First-principles data

* h-MgO, +0.75% [0001] uniaxial strain: PBE lowest optical-branch frequency at the BZ center (negative for an imaginary mode) 285.5 1/cm, average high-frequency dielectric constant 2.983 [measured: unstrained MgO (NaCl type, Fm-3m): electronic permittivity 2.95 (infrared reflectivity oscillator fit)]
* hexagonal MoN (space group P6$_3$/mmc, no. 194): r²SCAN lowest optical-branch frequency at the BZ center (negative for an imaginary mode) 113.6 1/cm
* L10 VIr (space group P4/mmm, no. 123), under biaxial strain of +1.5% in the (001) plane: PET-OMat-S (machine-learned potential) lowest optical-branch frequency at the BZ center (negative for an imaginary mode) 152.0 1/cm
* tetragonal RuAl$_2$ (space group I4/mmm, no. 139): r²SCAN modulus of rigidity (Hill average) 136.9 GPa, modulus of elasticity (Hill average) 329.4 GPa, single-crystal elastic constant C11 326.4 GPa, single-crystal elastic constant C12 116.3 GPa, single-crystal elastic constant C13 119.2 GPa, single-crystal elastic constant C33 301.2 GPa
* trigonal Co$_2$Cu (space group P$\bar{3}$m1, no. 164): EAM (force field) (remark: without LO-TO splitting) highest optical phonon frequency at Γ 267 1/cm
* trigonal WCrRu$_2$N$_4$ (space group P3m1, no. 156): PBEsol (remark: not the ground state) volume per atom 9.6 Å³ per atom
* hexagonal CdTe (space group P6$_3$/mmc, no. 194): PBEsol volume per atom 27.3 Å³ per atom [measured: CdTe (F-43m): volume 34.01 Å³/atom (diffraction)]
* tetragonal PNbS$_4$ (space group I$\bar{4}$, no. 82): r2SCAN+D3(BJ) ΔE$_f$ -0.50 eV per atom
* orthorhombic RuIrNiSi$_6$ (space group Imm2, no. 44): RPBE volume per atom 15.0 Å³ per atom
* YSc2AlN4 (space group I4/mmm): PET-OMAD-S (machine-learned potential) volume per atom 11.4 Å³ per atom
* rhombohedral CrFeCo$_4$Ge$_2$ (space group R$\bar{3}$m, no. 166), under biaxial strain of +2% in the (0001) plane: PBEsol total magnetic moment per atom 1.25 Bohr magnetons per atom
* CuFeMn2O6 (space group R3): r²SCAN (remark: doubtful: it includes the strain energy of another functional's geometry) ΔE$_f$ -1.70 eV per atom
* trigonal ZnSiN$_2$ (space group P3m1, no. 156), +0.5% [0001] uniaxial strain: PBE strain energy per atom 0.268 meV per atom, uniaxial stress (tension positive) 1.587 GPa
* SrMgF4 (space group P4/nmm): vdW-DF-cx volume per atom 13.3 Å³ per atom [measured: SrMgF4 (P21): volume 13.31 Å³/atom (298 K, diffraction)]
* orthorhombic TiWO$_5$ (space group Pmn2$_1$, no. 31): PBE cell parameter a 3.802 Å, b lattice parameter 3.940 Å, c-axis length 12.65 Å, density 5.462 g/cm^3, average nearest-neighbor distance ⟨d$_{NN}$⟩ 1.807 Å, minimum first-shell coordination distance d$_{min}$ of O 1.687 Å
* monoclinic Pt$_3$Al$_4$ (space group C2/m, no. 12): revPBE DOS within ~0.2 eV of E$_F$ 0.369 states/eV per atom
* Ba2VGaO5 (space group Ima2): PBE+U volume per atom 15.2 Å³ per atom
* VSnS4 (space group P2/m), -0.8% uniaxial strain along [001]: r²SCAN total magnetic moment per atom 0.17 Bohr magnetons per atom
* tetragonal Ba₂RuSnO₆ (space group P4/mmm, #123), under biaxial strain of +1% in the (001) plane: PBE (remark: doubtful: the run may have ended in a false, metastable or unconverged electronic or spin state) DOS within ~0.2 eV of E$_F$ 0.485 states/eV per atom, maximum atom-resolved spin moment 0.000 Bohr magnetons
* As$_2$S$_3$, free-standing 2D crystal, in-plane uniaxial ε = +2%, ⊥ shortest lattice translation, other dimensions kept constant: PBEsol strain energy per atom 0.500 meV per atom, 2D uniaxial stress σ (positive in tension) 0.177 N/m
* NiAs-type CrTe (space group P6$_3$/mmc, no. 194): LDA (remark: not the ground state) total magnetic moment per atom 0.00 Bohr magnetons per atom [measured: saturation moment per atom 1.25 μB]
* Co4InAlO7 (space group P63/mmc): PBE+U calculated band gap on the k-point mesh, which may exceed the true gap (0 if below 0.1 eV) 0.96 eV
* trigonal HfV$_2$C$_2$Si (space group P3m1, no. 156), under biaxial strain of -3.6% in the (0001) plane: PET-OMat-S (machine-learned potential) volume per atom 11.6 Å³ per atom
* orthorhombic TiNb$_2$Si$_6$ (space group C222, no. 21): r²SCAN DOS within ~0.2 eV of E$_F$ 0.237 states/eV per atom
* trigonal InGa$_2$As$_3$ (space group P3m1, no. 156), under biaxial strain of +1.6% in the (10$\bar{1}$0) plane: PBEsol+D4 strain energy per atom 4.789 meV per atom, mean in-plane stress σ$_∥$ (positive = tensile) 2.002 GPa
* tetragonal Ti$_4$CN (space group I$\bar{4}$m2, no. 119): PBE ΔE$_f$ -0.98 eV per atom
* CsCl-type AgCd: MACE-MPA-0 (machine-learned potential) volume per atom 19.4 Å³ per atom [measured: volume 18.46 Å³/atom (diffraction)]
* monoclinic La$_8$N$_4$S$_3$Se$_3$ (space group Pm, no. 6), under biaxial strain of -2.25% in the (001) plane: PBEsol distance from nitrogen to the furthest atom in its first coordination sphere 2.417 Å, (001) out-of-plane strain 1.878 %
* hexagonal PtAu (space group P$\bar{6}$m2, no. 187), -1% [0001] uniaxial strain: EAM (force field) volume per atom 16.0 Å³ per atom
* orthorhombic Pd$_3$Nb$_2$S$_8$ (space group Pbam, no. 55): optB88-vdW volume per atom 20.4 Å³ per atom
* trigonal InAlSb$_2$ (space group P3m1, no. 156): PBEsol cell parameter a 4.470 Å, c-axis length 7.361 Å, density 5.022 g/cm^3, average nearest-neighbor distance ⟨d$_{NN}$⟩ 2.710 Å, minimum first-shell coordination distance d$_{min}$ of Al 2.675 Å, distance from aluminum to the furthest atom in its first coordination sphere 2.710 Å
* tetragonal SrPbTi$_2$O$_6$ (space group I$\bar{4}$2m, no. 121), under biaxial strain of -1% in the (001) plane: PBE calculated electronic band gap 1.79 eV [measured: Pb0.5Sr0.5TiO3 (alloy): optical gap 3.55 eV (film)]